NiAg8In5 (Amm2) was studied in MACE-MPA-0 (machine-learned potential), where its volume equals 19.2 Å³ per atom. Ag1 Ga1 P2 Se6 (P-31c) (+0.5% biaxial strain in the (0001) plane) was studied in CHGNet 0.3.0+D3(BJ) (machine-learned potential), where its volume equals 21.8 Å³ per atom. Experimentally, unstrained Ag1 Ga1 P2 Se6 (P-31c) has a volume of 23.44 Å³/atom (diffraction). Within r2SCAN+D3(BJ), ordered Ga0.875Al0.125Se0.625S0.375 (P3m1) (+1.5% biaxial strain in the (0001) plane) is found to have a volume of 23.9 Å³ per atom. Within r2SCAN+D3(BJ), C4H5NO3 (P2_12_12_1) (at 3 GPa) is found to have a volume of 7.8 Å³ per atom. As measured, C4H5NO3 (P212121) at ambient pressure has a volume of 9.60 Å³/atom (295 K, diffraction).